First-principles data

Cs2Cu3ZrF12 in R-3m, No. 166 by PBE => average volume per atom 17.8 Å^3/atom [measured: volume 16.79 Å³/atom (292 K, diffraction)]
AgAu2 in I4/mmm, No. 139 by PBEsol => average volume per atom 17.0 Å^3/atom
In4Se3S in Pm-3m, No. 221, +1.5% uniaxial strain along [111] by r2SCAN => average volume per atom 24.7 Å^3/atom
alpha-Si3N4 in P31c by GFN1-xTB (tight binding) => average volume per atom 11.4 Å^3/atom [measured: volume 10.49 Å³/atom (diffraction)]
Pb3Sn2S2Se3 in R3m, No. 160, +3% biaxial strain in the (001) plane by MACE-MPA-0 (machine-learned potential) => average volume per atom 28.9 Å^3/atom
NaTaSeS in P-6m2, No. 187 by LDA => average volume per atom 18.1 Å^3/atom
TbFeNi2Sn2 in Amm2, No. 38 by PBE => average volume per atom 17.8 Å^3/atom
zinc-blende InAs by r2SCAN+D3(BJ) => average volume per atom 28.1 Å^3/atom [measured: volume 27.79 Å³/atom (diffraction)]
Tl3AsO3 in R3m, No. 160 by MACE-MPA-0 (machine-learned potential) => average volume per atom 24.6 Å^3/atom
Co2Cu in I4/mcm, at 3 GPa by MEAM (force field) => average volume per atom 12.3 Å^3/atom
Li2ZrWO6 in R3, No. 146, -4.5% biaxial strain in the (0001) plane by PW91 => average volume per atom 10.4 Å^3/atom
W2MoO9 in Cmmm, No. 65, +3% biaxial strain in the (010) plane by PET-OMat-S (machine-learned potential) => average volume per atom 16.3 Å^3/atom
MoSeTe in P-6m2, No. 187 by r2SCAN+rVV10 => average volume per atom 23.0 Å^3/atom
beta-Mn2V2O7 in C2/m by r2SCAN => average volume per atom 12.4 Å^3/atom [measured: volume 12.85 Å³/atom (diffraction)]
AlZrGeN in P-6m2, No. 187, at 1.5 GPa by rev-vdW-DF2 => average volume per atom 18.5 Å^3/atom
Bi2FeAlO6 in R3, No. 146, -2% biaxial strain in the (0001) plane by PBEsol (remark: not the ground state) => average volume per atom 11.5 Å^3/atom
W4Cr in R-3m, No. 166, -3% biaxial strain in the (11-20) plane by PBE => average volume per atom 14.8 Å^3/atom
VTaC2 in R-3m, No. 166 by PBE => average volume per atom 10.2 Å^3/atom
WVC in Pna21, No. 33 by r2SCAN => average volume per atom 11.7 Å^3/atom
Mn2P in P-62m, No. 189, spins ferromagnetic by RPBE => average volume per atom 11.8 Å^3/atom [measured: Mn2P (P-62m): volume 12.26 Å³/atom (diffraction)]
B2 CsBr by PBEsol => average volume per atom 38.3 Å^3/atom
Na3CoO3 in I-43m by PBE => average volume per atom 15.8 Å^3/atom [measured: Na3CoO3 (P-1): volume 13.78 Å³/atom (diffraction)]
Sn2C5Si in R3m, No. 160 by PET-OMAD-S (machine-learned potential) => average volume per atom 12.2 Å^3/atom
Zn2SSe in P3m1, +1% biaxial strain in the (0001) plane by PBEsol => average volume per atom 21.1 Å^3/atom
CdZnSn2O6 in R3, No. 146 by PBEsol => average volume per atom 12.2 Å^3/atom
PbSnHgS3 in I4mm by PBEsol => average volume per atom 23.5 Å^3/atom
GeSi3O8 in P321, No. 150, +2% biaxial strain in the (0001) plane by PBEsol => average volume per atom 16.9 Å^3/atom
CuV2As2O10 in P21/c, No. 14 by PBE+U => average volume per atom 12.7 Å^3/atom
AuAgTe4 in P2/c, No. 13 by MACE-MPA-0 (machine-learned potential) => average volume per atom 29.6 Å^3/atom [measured: volume 27.76 Å³/atom (diffraction)]
In3GaAs2Sb2 in R3m, No. 160, -0.5% uniaxial strain along [11-20] by vdW-DF-cx => average volume per atom 30.8 Å^3/atom
GaAl2Sb3 in P3m1, No. 156, +0.8% biaxial strain in the (10-10) plane by r2SCAN+D3(BJ)-ATM+SOC => average volume per atom 29.2 Å^3/atom
spinel FeCr2S4 in Fd-3m, No. 227, at 5 GPa by LAK => average volume per atom 17.6 Å^3/atom [measured: FeCr2S4 (Fd-3m) at ambient pressure: volume 17.83 Å³/atom (diffraction)]